CrVB2 [Amm2] / r²SCAN / number of 3d electrons per vanadium atom in filled states 3.9 / DOS-weighted average of E − E_F over occupied V 3d states -2.95 eV / number of 3d electrons per chromium atom in filled states 5.2 / DOS-weighted average of E − E_F over occupied Cr 3d states -2.84 eV / number of 2p electrons per boron atom in filled states 2.6 / DOS-weighted average of E − E_F over occupied B 2p states -5.13 eV
C4H12N4O6 [C2/c] / r²SCAN+rVV10 / average atomic basin volume of carbon from Bader analysis 7.9 Å³ / average atomic basin volume of hydrogen from Bader analysis 4.8 Å³ / average atomic basin volume of oxygen from Bader analysis 15.5 Å³ / average atomic basin volume of nitrogen from Bader analysis 7.8 Å³
C14H11CrNO2 [P-1] / r²SCAN+rVV10 / unsigned quadrupole coupling constant (QCC) of Cr 20.2 MHz / maximum chromium nuclear quadrupole resonance (NQR) frequency 10.2 MHz
RuNbB [Pmma] / r²SCAN (remark: metallic, and in good metals electrons carry most of the heat) / Pugh's ductility index (B/G) 1.97 / compressional wave velocity 7.20 km s⁻¹ / S-wave velocity V_S 3.97 km s⁻¹ / mean sound speed 4.42 km s⁻¹ / Debye temperature 572 K / κ_min 1.6 W/(m K); vs measured: Debye temperature = 468 K (from the low-temperature heat capacity)